Simulation summary

At the HSE06//r2SCAN+rVV10 level, the reaction H(surface) + 1/2 F2(g) → F(surface) + 1/2 H2(g) on 4H-SiC(0001), with one H on each top Si atom, after replacing 12.2 H per nm² by F (0.98 nm² supercell) (remark: r2SCAN+rVV10 missed its lab check on metals; a rebuilt layer, which a real surface needn't reach; on the hexagonally stacked one of this polytype's two terraces) shows a mean differential reaction energy over the range from zero to this coverage of -4.02 eV.
At the a collision-limit estimate on ωB97M-V//PBE0-D3(BJ) with Lindemann falloff level, the gas-phase reaction Ir(EtCp)(cod) → Ir(cod) + EtCp (cod: 1,5-cyclooctadiene) (remark: not checked against measurements) shows a log₁₀ k_ub (s⁻¹), upper bound at T = 300 °C and p(N₂) = 100 Pa of -22.4.
At the DFT-LDA level, the perovskite polymorph of LaLuO₃ (epitaxial (001) film, in-plane biaxial strain of 0%, orthorhombic Pnma, pseudocubic cell with a ≤ b) (remark: the same calculation in r2SCAN+rVV10 missed its lab check; r2SCAN+rVV10 missed a lab check of how strain shifts anatase's soft mode) shows a soft-mode frequency (E ∥ a) of 132 cm⁻¹, a b-axis soft-mode frequency of 90 cm⁻¹, a frequency of the c-polarised soft phonon of 132 cm⁻¹, a soft-mode share of the a-axis lattice permittivity of 0.21, a soft-mode fraction of the ionic dielectric constant along b of 0.40 and a c-axis soft-mode contribution normalized to the c-axis ionic dielectric constant of 0.21.
At the r2SCAN+rVV10 level, the etch step *NbBr3 + *Br → NbBr4(g) (the Nb is an adatom, and takes Br from the terrace) on Nb(110) bearing 0.8 terrace Br per nm² (1.23 nm² supercell) (remark: the open-shell product is less sure) shows a ZPE correction to ΔE_r to the separated products of -0.02 eV.
At the rev-vdW-DF2 level, the W(CH₃)₃(CH) adsorbate on W(110) shows a d_min(W_ads-W_surf) of 2.63 angstrom, a nearest-neighbour C_ads–W_surf distance of 2.19 angstrom, a nearest-neighbour H_ads–W_surf distance of 2.01 angstrom, a max. W-C bond length (adsorbate) of 2.17 angstrom and a max. C-H bond length (adsorbate) of 1.17 angstrom.
At the RPBE + Boltzmann transport level, AgPd₅P (No. 123) (remark: the same calculation in r2SCAN missed its lab check) shows an a-axis phonon-limited resistivity at 673 K of 24.9 μΩ cm, a phonon-limited electrical resistivity along c at 673 K of 31.4 μΩ cm and a directionally averaged electron-phonon resistivity at 673 K of 26.8 μΩ cm.
According to PBEsol ΔSCF on r2SCAN+rVV10 geometries, a C atom (in C5HF6O2; bonded to O and 2 C; one of 2 alike) of reacted hexafluoroacetylacetone (enol) (split into C5HF6O2 (on Hf) and H (on O)) on bare (1̄11) surface of monoclinic HfO₂ (θ = 0.76 nm⁻²) (remark: its lab check passed, but had no case like this; other products may be lower; less sure, as electrons probably drifted into a level that the hole pulls down) has a C 1s BE (vs. E_vac of the adsorbate-free surface, one-point calibration to experiment) of 292.81 eV.
At the r2SCAN meta-GGA level, a Ga atom (bonded to 4 O; 2.79 Å from the defect) at interstitial H (charge -1; as H on metal; nearest metals In at 1.8 Å, In at 2.0 Å, Ga at 2.8 Å, Zn at 3.3 Å and Zn at 3.4 Å) in amorphous oxide with a metal composition of In:Ga:Zn = 4:2:3 (remark: not checked against measurements; a learned potential made the glass; usually not the lowest form at this charge; includes a lasting rearrangement of the glass; without the cell's charged background, about 0.2 eV higher per unit of positive charge; with the core hole its sign may differ) shows an initial-state gallium 1s core-electron binding energy minus its mean value in the film without defects of 0.14 eV and a defect-induced initial-state shift in the Ga 1s binding energy of the same atom of -0.02 eV.
At the r2SCAN with a full core hole level, an O atom (neighbours In at 2.07 Å (which has 6 O), In at 2.07 Å (5 O), In at 2.11 Å (6 O)) in a-In-Ga-O (cation ratio In:Ga = 3:1) (defect-free quenched configuration #4, spectral broadening 1 eV, measured ZnO peak used as the energy calibration standard) (remark: not checked against measurements; a learned potential made the glass) shows a maximum cross-section σ_max of the 1st of 2 O K-edge absorption peaks of 1.08 Mb and a X-ray absorption cross-section σ at the 2nd of 2 O K-edge peaks of 0.77 Mb.
According to r2SCAN+rVV10, Rh_4 cluster on monolayer MoTe₂ (lowest-energy structure found, unreacted with the surface) (remark: this method missed its lab check; rests on an intact structure that is metastable against reacting with the surface) has an energy required to detach a single atom from the cluster onto the bare surface as an isolated adatom of 1.39 eV.
At the RPBE//rev-vdW-DF2 level, H2O adsorbed on Ru(10-15) precovered with 13.3 O per nm² (1.35 nm² cell) (remark: the same calculation in rev-vdW-DF2 missed its lab check on clean surfaces; the layer rearranges into a higher form than its reference, and a lower one may exist; the search may have missed a lower arrangement of the layer) shows a surface binding energy of the adsorbate, E_b (negative if bound) of 0.16 eV and a ΔE_ads relative to the clean surface (positive = weaker adsorption) of 0.57 eV.
According to r2SCAN+rVV10//rev-vdW-DF2, solid Pt(C10H5F7NO)2 (C10H5F7NO has SMILES [O-]C(=Cc1ccccn1)C(F)(F)C(F)(F)C(F)(F)F) (molecular crystal, sp. gr. P21/c, Z(primitive) = 2, assumed isotypic with the Pd analogue) (remark: the same calculation in rev-vdW-DF2 missed its lab check on differences between like compounds) has a magnitude of the static lattice energy (vibrations neglected) of 185.5 kJ/mol and a sublimation enthalpy at 298 K from the static energy with a −2RT correction of 180.5 kJ/mol.
At the ωB97M-V//ωB97X-D3(BJ) level, NiCl(NH₂)⁻(g) → Ni(NH₂)(g) + Cl⁻(g) (remark: not checked against measurements) shows a dissociation energy D_0 of 2.64 eV.
At the HSE06 hybrid DFT level, the O(N) defect in Al₇GaN₈ (No. 8) (chemically ordered alloy, 4b position with a first shell of 3 Al and 1 Ga at a mean radius of 1.90 Å, each μ fixed at its elemental-phase value) (remark: a lower state may be missing; not checked against measurements) shows an energy of defect formation with the Fermi level at the gap centre of -2.21 eV, a most stable charge state with the Fermi level at midgap of 1 e, a formation energy E_f of the defect with charge +1 for a Fermi level at the top of the valence band of -4.82 eV and a formation energy E_f of the defect with charge -1 for a Fermi level at the top of the valence band of 4.25 eV.
At the RPBE level, interfacial Th in the Ir(111)/N-TiN(111) coincidence interface (N-terminated TiN) (1 solute per 1.02 nm², 16:13 surface unit cell match, twist angle 13.9°, TiN strain 0.8% and 0.8%) (remark: the same calculation in r2SCAN missed its lab check; an idealized interface, with no sites tried inside the TiN) shows a Rice-Wang change in work of separation per solute atom, solute on the TiN fracture surface (negative if embrittling) of -0.19 eV.
At the rev-vdW-DF2 level, interstitial hydrogen just below the molybdenum (110) surface (8 H* per cell, areal density 14.3 nm⁻², weakest-binding one moved to its minimum-energy site 2.15–4.3 Å under the surface, other H* staying adsorbed) shows a frozen-host frequency of the lowest-lying of the three vibrational modes of the hydrogen atom of 1034 cm⁻¹, a middle of the three vibrational frequencies of H (host atoms fixed) of 1483 cm⁻¹ and a highest of three vibrational eigenfrequencies with only the H atom free to move of 1507 cm⁻¹.
According to RPBE//rev-vdW-DF2, AlH2(N(CH3)2) adsorbed on Al/Co-terminated CoAl(110) (remark: the same calculation in rev-vdW-DF2 missed its lab check on binding energies) has a G_ads (harmonic), 10 Pa, 200 °C of -1.65 eV, a G_ads (harmonic), 10 Pa, 300 °C of -1.41 eV and a G_ads (harmonic), 10 Pa, 400 °C of -1.17 eV.
According to HSE06 on r2SCAN geometries, an O atom (bonded to 2 Ga and 1 Zn; 3.31 Å from the defect) at an O vacancy (charge +2; the missing O was bonded to 3 In and 1 Ga; nearest metals Ga at 1.6 Å, In at 2.1 Å, In at 2.5 Å, In at 2.8 Å and In at 3.3 Å) in amorphous oxide with a metal composition of In:Ga:Zn = 4:1:1 (remark: such values missed their lab check; a learned potential made the glass) has a ¹⁷O quadrupole coupling C_Q (eQV_zz/h) of 4.93 MHz.
At the PBEsol on r2SCAN geometries level, an interstitial Cu in PSG, P/Si = 0.125 (charge +1, Fermi level at the gap centre, ⟨lowest-energy site⟩ averaged over the simulation cells) (remark: not checked against measurements; the glass is a bond-switching model) shows a solution energy with respect to elemental bulk Cu of 1.70 eV and a formation energy with μ_Cu set to the energy of an isolated Cu atom of -2.38 eV.
According to ωB97M-V//ωB97X-D3(BJ), ion-pair production in the gas phase (e + CF₂=CH → C₂HF⁺ + F⁻ + e) (parent molecule: 2,2-difluorovinyl radical) (remark: not checked against measurements) has a thermochemical threshold at 0 K of 10.37 eV.
According to r2SCAN with a full core hole, an O atom (neighbours Ga at 1.86 Å (which has 4 O), In at 2.10 Å (5 O), In at 2.27 Å (6 O); 2.73 Å from the defect) at an O vacancy (charge +2; the missing O was bonded to 1 In, 1 Ga and 2 Zn; nearest metals Zn at 2.0 Å, Zn at 2.3 Å, In at 2.6 Å, Ga at 2.9 Å and Ga at 3.2 Å) in amorphous oxide with a metal composition of In:Ga:Zn = 5:1:3 (broadened by 1 eV, energy scale aligned to the experimental peak of ZnO) (remark: such values missed their lab check; a learned potential made the glass; includes a lasting rearrangement of the glass) has an O K-edge absorption onset at a cross section of 0.25 Mb of 531.53 eV, an intensity-weighted mean energy of the O K-edge absorption (528–548 eV) of 538.18 eV, an O K-edge XAS peak position (1st of 4 peaks) of 533.5 eV, a photon energy of O K-edge absorption peak 2 of 4 of 537.1 eV, an O K-edge absorption peak energy (3rd of 4 peaks) of 539.3 eV and an energy position of peak 4 of 4 in the O K-edge X-ray absorption near-edge structure of 545.9 eV.
At the r2SCAN-D4//PBE0-D3(BJ) level, the gas-phase reaction WO(NMe2)4 → WO(NMe2)3 + NMe2 (remark: not checked against measurements) shows a BDE at 298 K of 214.2 kJ/mol.
At the DFT (PBEsol) level, Co_6 cluster on the clean GaN(101̄0) surface (non-reacted adsorption configuration) (remark: the same calculation in r2SCAN+rVV10 missed its lab check; the flat form isn't level) shows an energy of the heaped or upright form less the flat-lying form of 0.04 eV.
At the PBE0-D3(BJ) on r2SCAN+rVV10 geometries level, one Cl2 molecule in amorphous SiO2 of low density (at one cell's bottleneck, in a ring of 9 Si and 9 O atoms, centred 2.3 Å from the nearest atom of the undisturbed glass, closest contact Cl to O 2.68 Å) (remark: not checked against measurements; the glass is a bond-switching model) shows a permeation barrier (highest point on the lowest-barrier path through the glass, relative to the free gas) of 0.86 eV and an E_a for diffusion (highest transition state on the easiest route through the glass vs. the most stable site) of 1.33 eV.
According to scalar-relativistic r2SCAN, the N + Kr system (two neutral atoms in free space) (lowest-energy state found, μ > 0 for Kr(δ+) polarity) has a dipole at 0.9 Å internuclear separation of 0.37 D, a dipole at 1 Å internuclear separation of 1.16 D, a dipole at 1.1 Å internuclear separation of 1.89 D, a dipole at 1.2 Å internuclear separation of 2.48 D, a dipole at 1.3 Å internuclear separation of 2.91 D and a dipole at 1.4 Å internuclear separation of 3.19 D.
According to PBE0-D3(BJ), gaseous VO(NEtMe)3 has a dipole moment of 2.90 D, a highest occupied molecular orbital (HOMO) energy of -5.67 eV, a theoretical ΔE_HOMO-LUMO of 4.74 eV, an E_ZPE of 879.9 kJ/mol, a standard molar entropy at 298 K of 596 J/(mol K) and a harmonic vibrational frequency of the most intense IR band of 2988 cm⁻¹.
According to DFT (PBEsol), vacancy-compensated Al-doped Pca2₁ Hf₀.₅Zr₀.₅O₂, Al on 6.25% of cation sites and vacancies on 1.56% of O sites ((001) film, -2% biaxial strain, Hf₁₅Zr₁₅Al₂O₆₃ SQS cell, single domain, axis 1 = long axis, axis 3 ∥ P (fluorite reference)) (remark: not checked against measurements) has an elastic stiffness C11 of 399 GPa, an elastic stiffness C22 of 395 GPa, an elastic stiffness C33 of 416 GPa, an elastic stiffness C23 of 150 GPa, an elastic stiffness C13 of 126 GPa and an elastic stiffness C12 of 184 GPa.
At the HSE06 on r2SCAN geometries level, an H atom (neighbours Ga at 1.84 Å (which has 3 O), Ga at 1.87 Å (3 O), Zn at 2.01 Å (4 O); nearest O at 2.80 and 2.80 Å) at an O vacancy holding one H (charge +1; as H on metal; the missing O was bonded to 2 Ga and 1 Zn; nearest metals Zn at 1.9 Å, Ga at 1.9 Å, Ga at 1.9 Å, Ga at 3.2 Å and Ga at 3.4 Å) in amorphous oxide with a metal composition of In:Ga:Zn = 1:1:4 (remark: such values missed their lab check, which had only other elements; a learned potential made the glass) shows a ²H quadrupole coupling constant C_Q of -0.039 MHz and a quadrupole asymmetry parameter η of 0.80.
According to ωB97M-V//PBE0-D3(BJ), the gas-phase reaction NbCl4(OiPr) → NbCl4 + OiPr (remark: not checked against measurements; unsure, as CCSD(T) disagrees) has a BDE at 298 K of 316.3 kJ/mol, a Δ_rG (298 K, 1 bar) of 260 kJ/mol, a Δ_rG (500 K, 1 bar) of 220 kJ/mol and a Δ_rG (700 K, 1 bar) of 181 kJ/mol.
At the transition-state theory on PBEsol with r2SCAN+rVV10's prefactor level, Cu/Mo(2 ML)/Ta(110) (single adatom, pseudomorphic film) (remark: not checked against measurements; the added element's arrangement is assumed) shows a per-path rate constant for hopping in the lowest-barrier direction at 25 °C of 2.9e+06 s⁻¹, a per-path rate constant for hopping in the lowest-barrier direction at 100 °C of 3.8e+07 s⁻¹, a per-path rate constant for hopping in the lowest-barrier direction at 250 °C of 7e+08 s⁻¹ and a per-path rate constant for hopping in the lowest-barrier direction at 400 °C of 3.5e+09 s⁻¹.
According to RPBE//r2SCAN+rVV10, the etch step *IrBr2 + *Br → IrBr3(g) (the Ir is an adatom, and takes Br from the terrace) on Ir(111) bearing 3.9 terrace Br per nm² (1.02 nm² supercell) (remark: not checked against measurements; a structure isn't fully relaxed; its electronic state is in doubt; the open-shell product is less sure) has an E_des of the product from its lowest-energy adsorbed state found of 2.36 eV.
At the r2SCAN meta-GGA level, RhPb (P6/mmm) (remark: the lattice has imaginary phonons at 295 K in one or more functionals) shows a length of lattice vector a of 5.7052 angstrom and a c-axis length of 4.4605 angstrom. Measurements on it find a = 5.678, c = 4.428 Å (diffraction).